DFT results

DFT (PBEsol) predicts that wüstite (FeO) (+3% axial strain in the [111] direction) has a unit cell dimension a of 4.256 angstrom, a density ρ of 6.196 g/cm3, a ⟨d_NN⟩ of 2.128 angstrom, a shortest Fe–X distance (X in the first shell) of 2.128 angstrom, a longest Fe bond length in the first coordination shell of 2.128 angstrom and an average transverse strain of -1.264 %. Experimentally, unstrained FeO (cubic, Fm-3m) has a density of 5700 kg/m³, or 5.7 g/cm³ (298 K). Experimentally, unstrained FeO (rock-salt, Fm-3m) has a = 4.307 Å (X-ray powder diffraction).
DFT (PBE) predicts that monoclinic N4 Nb1 Ru2 V1 (Cm) (ε_biax = +2.4% in the (001) plane) has a unit cell dimension a of 5.894 angstrom, a lattice parameter b of 5.681 angstrom, a cell parameter along the c axis of 5.635 angstrom, a density ρ of 8.109 g/cm3, a ⟨d_NN⟩ of 2.058 angstrom and a shortest Ru–X distance (X in the first shell) of 2.031 angstrom.
PBE+D3(BJ) gives monoclinic Mo2 S3 Se1 (C2/m) (ε_biax = +0.8% in the (100) plane) a unit cell dimension a of 25.09 angstrom, a lattice parameter b of 3.205 angstrom, a cell parameter along the c axis of 5.547 angstrom, a density ρ of 5.594 g/cm3, a ⟨d_NN⟩ of 2.424 angstrom and a shortest S–X distance (X in the first shell) of 2.401 angstrom.
DFT (PBEsol) predicts that hexagonal B1 Si2 Ti6 (P-62m) has a unit cell dimension a of 6.727 angstrom, a cell parameter along the c axis of 3.279 angstrom, a density ρ of 4.577 g/cm3, a ⟨d_NN⟩ of 2.479 angstrom, a shortest B–X distance (X in the first shell) of 2.296 angstrom and a longest B bond length in the first coordination shell of 2.296 angstrom. Experimentally, it has a = 6.803, c = 3.337 Å (polycrystal, 295 K, X-ray diffraction).